According to GGA-PBEsol, Na3As (space group P63/mmc) has an average volume per atom of 24.8 A^3/atom. As measured, Na3As (P63/mmc) has a volume of 25.17 Å³/atom (diffraction). According to vdW-DF, Ta2O5 (space group Pmmn) (+1.5% biaxial strain in the (001) plane) has a conduction-band effective mass of 0.43 m_0. At the PBE+D3(BJ) level, Bi3SbTe6 (space group Cm) (+2% biaxial strain in the (100) plane, other dimensions held) shows an E_strain of 7.421 meV per atom and a mean in-plane stress σ∥ (positive = tensile) of 1.724 GPa. At the GGA-PBE level, monoclinic ZnWO₄ (+1% biaxial (001) strain at constant perpendicular cell length) (remark: doubtful) shows a hole effective mass (harmonic mean over directions) of 2.371 m_0. At the PBEsol+D3(BJ) level, Ge1 P3 (space group R-3m) (P = 2 GPa) shows a N(E) within ~0.2 eV of EF of 0.207 states/eV per atom. According to GGA-PBE, RuRhAl2 (space group Fm-3m) has an E_form of -0.88 eV/atom. At the PET-OMAD-S+D3(BJ) (machine-learned potential) level, YLuV2O8 (space group I-4m2) (+2% biaxial strain in the (001) plane) shows an E_strain of 7.320 meV per atom and a mean in-plane stress σ∥ (positive = tensile) of 4.558 GPa. At the GGA-PBEsol level, Al1 As2 Ga2 Sb1 (space group Cm) (-2% (001) biaxial strain) shows a hole effective mass (harmonic mean over directions) of 0.112 m_0, an E_strain of 7.641 meV per atom and a mean in-plane stress σ∥ (positive = tensile) of -2.471 GPa.